First-principles data

Q: What does r²SCAN give for the (100) surface of LaIrRhAs2 [P4/nmm, No. 129] (4.3 Å thick)?
A: The specific surface energy is 0.95 J/m^2.

Q: What does LDA give for the (10-10) surface of Ba2Pt2Al [R-3m, No. 166] (7.5 Å thick)?
A: The N(E) within ~0.2 eV of E_F is 0.632 states/eV per atom.

Task: estimate the r²SCAN+rVV10 result for Na substituting for Ti in ZrTiSe4 [P2/m] (12.5% Na).
Answer: unit-cell edge length a 6.061 angstrom, b lattice parameter 3.703 angstrom, c 6.383 angstrom, average distance from the impurity site to the 6 nearest atoms 2.834 angstrom and relative change in mean atomic volume 0.167 %

Task: estimate the PBEsol result for a neutral Co antisite on the Zn site in ScCo4Zn [F-43m, No. 216] (pure-element reservoirs, 24-atom supercell).
Answer: ΔE_f 0.69 eV

Q: What does rev-vdW-DF2 give for BaRh2Sb [R-3m, No. 166]?
A: The N(E) within ~0.4 eV of E_F is 0.615 states/eV per atom.

Q: What does MEAM (force field) give for Fe3Pt [P63/mmc, No. 194]?
A: The volume per atom is 12.6 Å^3/atom.
In experiments on Fe3Pt (Pm-3m), the volume is 12.97 Å³/atom (diffraction).

Q: What does PET-OMat-S (machine-learned potential) give for Ti4SnC2P [P-6m2, No. 187]?
A: The B_0 is 152 GPa.

Q: What does MS1 give for In on the Ga site in Ga2Se2Te [I41md, No. 109] (1 out of 12)?
A: The calculated widest gap in the density of states around E_F is 2.067 eV and the calculated ε(lowest unoccupied) − ε(highest occupied) is 2.067 eV.